First-principles data

Within HISS, Sc3Cu4 (I4/mmm, tetragonal) ((001) biaxial strain, ε = +0.8%) is found to have a density of states within about 0.2 eV of the Fermi level of 0.345 states/eV per atom, a spin polarisation near the Fermi level of 15.13 % and a largest spin moment on one atom of 0.298 μB.
Within HSE06+BSE, orthorhombic HgO (-1.6% [010] uniaxial strain) is found to have a binding energy of the lowest direct exciton of 0.383 eV.
Within DFT-LDA, FeIr2 (P-3m1, trigonal) (++− spin pattern) is found to have a largest spin moment on one atom of 2.053 μB.
SrLa2Cu3Ag3 (P-62m, hexagonal) was studied in r2SCAN meta-GGA, where its volume equals 23 Å³/atom.
In4GaSb4As (I-4m2, tetragonal) was studied in DFT (PBEsol), where its formation energy equals -0.1 eV/atom.
Within HSE06 hybrid DFT, Na2PtS2 (Immm, orthorhombic) is found to have a volume of 20 Å³/atom.
Within PET-OMAD-S (machine-learned potential), Ir7Hg (Fm-3m, cubic) is found to have a bulk modulus of 305 GPa.
Hf2Ru (I4/mmm) (on the lattice of Nb2Ru) was studied in AM05, where its reflectance at 589 nm equals 48.71 %, its refractive index at 589 nm equals 4.066, its extinction coefficient at 589 nm equals 2.459, its refractive index at 193 nm equals 1.743 and its extinction coefficient at 193 nm equals 2.389.
Zr2FeIn (P4/mmm, tetragonal) was studied in r2SCAN meta-GGA (remark: doubtful: it relaxed to a cell whose proportions differ from the given one's by over 8%), where its density of states within about 0.2 eV of the Fermi level equals 0.496 states/eV per atom, its mean Fermi velocity equals 3.385 10⁵ m/s, its spin polarisation near the Fermi level equals 29.01 % and its largest spin moment on one atom equals 2.047 μB.
C3I3N3 (R-3c, rhombohedral) (under an applied pressure of 3 GPa) was studied in HSE06+D3, where its electron effective mass equals 0.89 m_e.
Pb4Cd2TeSSe4 (C2, monoclinic) ((100) biaxial strain, ε = +1.6%) was studied in HSE06 hybrid DFT, where its longest distance from Se to its first shell of neighbours equals 3.249 Å.
Within DFT (PBEsol), V2TaNbO8 (Cmm2, orthorhombic) (ferromagnetic) is found to have a density of states within about 0.4 eV of the Fermi level of 0.364 states/eV per atom, a spin polarisation near the Fermi level of 85.38 % and a largest spin moment on one atom of 1.671 μB.
Within DFT (PBEsol), FePt5 (P4/mmm, tetragonal) (parallel magnetic moments) is found to have a magnetic moment of 0.6 μB/atom.
Within SevenNet-0 (machine-learned potential), In3Se2 (R-3m, rhombohedral) is found to have a volume of 29 Å³/atom.
Rb4NaLiB2P4 (Cm) (on the lattice of K4NaLiB2P4) was studied in GW (G0W0 from HSE06), where its calculated band gap equals 3.2 eV.
orthorhombic PdGe (under an applied pressure of 7.5 GPa) was studied in r2SCAN meta-GGA, where its density of states within about 0.2 eV of the Fermi level equals 0.221 states/eV per atom.
Within optB88-vdW+SOC, Co2Ir2NiAg (Amm2, orthorhombic) (parallel magnetic moments) is found to have a magnetic moment of 0.6 μB/atom.
Experimentally, YNbO4 (C2/c) at ambient pressure has a band gap of 4.4 eV (transmittance). tetragonal YNbO4 (under an applied pressure of 2 GPa) was studied in r2SCAN meta-GGA, where its calculated smallest direct gap equals 4.509 eV.
Within DFT (PBEsol), Ge2SeTe (P4/mmm, tetragonal) is found to have a volume of 24 Å³/atom.
Within HSE06 hybrid DFT, Cd3HgTe4 (R3m) is found to have a density of 6.158 g/cm³, a mean distance to the nearest neighbour of 2.841 Å, a lattice constant a of 4.642 Å, a lattice constant c of 45.45 Å and a mean distance from the Te site to its 4 nearest neighbours of 2.842 Å.
In3Cu2Co2Sb3 (P3m1, trigonal) was studied in PET-OMat-S (machine-learned potential), where its volume equals 20 Å³/atom.
Within BEEF-vdW, TiBi2AlO6 (R3, rhombohedral) is found to have a density of states within about 0.2 eV of the Fermi level of 0.326 states/eV per atom.
Within SevenNet-l3i5 (machine-learned potential), SnGeTe2 (P4/mmm, tetragonal) is found to have an elastic constant C44 of 14.54 GPa, a Poisson's ratio (Hill average) of 0.248, a longitudinal speed of sound in a polycrystal of 3.673 km/s, a transverse speed of sound in a polycrystal of 2.127 km/s and an elastic Debye temperature of 225.6 K.
Ni7Co (R-3m, rhombohedral) (at the lattice parameters of Mn7Co) was studied in r2SCAN meta-GGA (remark: doubtful: a control may not isolate what it is meant to, or may not be quite as described), where its elastic constant C44 equals 13.03 GPa and its largest spin moment on one atom equals 2.187 μB.